Experiment gives BeSe (F-43m) a band gap of 4.0 eV. LDA gives BeSe (P4/nmm) a computed bandgap of 2.39 eV.
r²SCAN gives CuScBiCrO$_6$ (Cm) a computed bandgap of 0.00 eV.
HSE predicts that Ta2W2Ag (I4/mmm) (on the lattice of Ta2W2Ru) has a computed bandgap of 0.00 eV.
DD-r2SCANH gives CsRbO$_2$ (Imm2) a computed bandgap of 4.70 eV.
GGA-PBEsol predicts that FeCo$_2$Sb (I4/mmm) (-1.5% biaxial strain in the (001) plane) has a computed bandgap of 0.00 eV.
LAK predicts that K2AgSb (Cmcm) has a computed bandgap of 1.53 eV.
PBE0+SOC predicts that Hg$_4$Mg$_3$Se$_2$Te$_5$ (R3m) has a computed bandgap of 0.61 eV.
HSE predicts that AgCuSb (P4/nmm) has a computed bandgap of 0.00 eV.
r²SCAN gives Ca$_3$STe$_2$ (I4/mmm) (on the lattice of Sr3STe2) a computed bandgap of 2.40 eV.
HSE gives FeCo$_2$NiN (P4/mmm) (on the lattice of FeCo2PdN) a computed bandgap of 0.00 eV.
B3LYP predicts that ilmenite NiTiO$_3$ (R-3) (-1.5% uniaxial strain along [0001]) (remark: not the ground state; doubtful: the step to a band edge, which was taken from another method's bands, may not hold here) has a computed bandgap of 4.16 eV.
r2SCAN+rVV10 gives ZrTiNi$_2$Ge$_4$ (P4mm) (at 5 GPa) a computed bandgap of 0.00 eV.
r²SCAN predicts that Be$_2$Zn$_2$Se$_3$Te (R3m) has a computed bandgap of 1.51 eV.
HSE gives Mg$_3$CdSe$_4$ (P-43m) a computed bandgap of 3.03 eV.
HSE gives NbTaV (Imma) (+3% shear strain between [100] and [001]) a computed bandgap of 0.00 eV.
When CsIO3 (R3m) is measured, the band gap is 4.2 eV (powder). DSH predicts that CsIO3 (Pmn21) has a computed bandgap of 5.09 eV.
HSE predicts that Cd$_3$WN$_4$ (I-42m) has a computed bandgap of 2.05 eV.
HSE gives La$_7$In (Fm-3m) (+1.5% uniaxial strain along [110]) a computed bandgap of 0.00 eV.
In experiments on Sr2SnO4 (Cmce) at ambient pressure, the optical gap is 4.6 eV (roughly, at an unstated temperature, by optical absorption). HSE predicts that Sr$_2$SnO$_4$ (P2$_1$/m) (at 4 GPa) has a computed bandgap of 4.26 eV.
HSE predicts that NbSb (P213) has a computed bandgap of 0.00 eV.
vdW-DF2 predicts that Ta$_3$V$_2$CN$_4$ (P-6m2) has a computed bandgap of 0.00 eV.
HSE03 gives TiAg$_3$ (P6$_3$/mmc) (-1% biaxial strain in the (0001) plane) a computed bandgap of 0.00 eV.
In experiments on TiS2 (CdI2 type, P-3m1), the band gap is 0.3 eV (single crystal). mTASK gives TiS$_2$ (R-3m) a computed bandgap of 0.53 eV.
HSE predicts that BaSrSb$_2$O$_4$Cl$_2$ (Amm2) has a computed bandgap of 4.07 eV.
PBEsol+DMFT predicts that NiAu$_2$Sn$_2$ (P-6m2) has a computed bandgap of 0.00 eV.
HSE gives Mg$_2$SiGeAs$_4$ (I-4) a computed bandgap of 1.89 eV.
HSE12s predicts that CaNiCuSi$_2$ (I-4m2) has a computed bandgap of 0.00 eV.
BEEF-vdW predicts that Na$_3$AuO (Pm-3m) (+2% biaxial strain in the (001) plane) has a computed bandgap of 1.04 eV.
WC predicts that TiCuIn (P6$_3$mc) (on the lattice of HfCuIn) has a computed bandgap of 0.00 eV.
r²SCAN predicts that Zn$_4$SSe$_2$Te (C2/m) has a computed bandgap of 0.00 eV.
r2SCAN+rVV10 predicts that InNi$_2$Ga (P4/mmm) has a computed bandgap of 0.00 eV.
HISS gives BaRuIrGe$_2$ (F222) a computed bandgap of 0.00 eV.